First-principles data

ZrSnW2S6 [P63/m] by r²SCAN => density 6.03 g/cm³, cohesive energy 5.23 eV/atom
La2LuScO6 [R3], (2-1-13) surface plane by r²SCAN => surface energy 1.11 J/m2
Cs2LiAlCl6 [P-3m1] by HSE06 => calculated least direct gap 6.23 eV
AgPaTe3 [Cmcm] by r2SCAN+rVV10 => net magnetic moment 0.00 μB/atom
CrMoO4(P2O7) [P21/m] by r2SCAN+rVV10 => formation energy -2.04 eV/atom
Ra2Ca2Bi2O [P63/mmc] by r2SCAN+rVV10 => volume 35.5 Å³/atom
BaCdZnO3 [Pmmn] by r²SCAN => formation energy -1.89 eV/atom
YGaI [P-3m1] by vdW-DF3-opt2 => formation energy -1.09 eV/atom
Ag2HfBr6 [R-3] by HSE06 => calculated least direct gap 3.49 eV
HO–Si–Si(O)–CH3 dimers at +1% strain by Quantum ESPRESSO (PBE, equivalent core) => O 1s shift -0.08 eV, Si 2p shift of the left atom 0.73 eV, Si 2p shift of the right atom 0.60 eV
L12 ScGa3 [Pm-3m] by r²SCAN => calculated band gap 0.00 eV; vs experimental value: band gap 0 eV (a metal, no gap)
MgTaB4 [P6/mmm] by r²SCAN => net magnetic moment 0.00 μB/atom
SrThSc2Si2 [I4mm] by PBEsol => density 5.30 g/cm³, states at Fermi level 1.21 per eV per atom
TlBiSb2O8 [C2] by r2SCAN+rVV10 => formation energy -1.38 eV/atom
TiN/HfO2 (2.9 nm)/SiO2 (0.4 nm) with 1 Al and 1 Y in the cap plane and 1 Pt and 1 Ru in the contact plane by Tsu-Esaki tunnelling with the PBEsol/HSE06 barrier and PBEsol band mass => log10 of the gate leakage -8.45 A/cm²
Ta2Si [I4/mcm] by r²SCAN => density 13.49 g/cm³, energy above competing phases -4 meV/atom, cohesive energy 7.47 eV/atom, states at Fermi level 0.47 per eV per atom; vs experimental value: density 13.54 g/cm³ (tetragonal, X-ray density)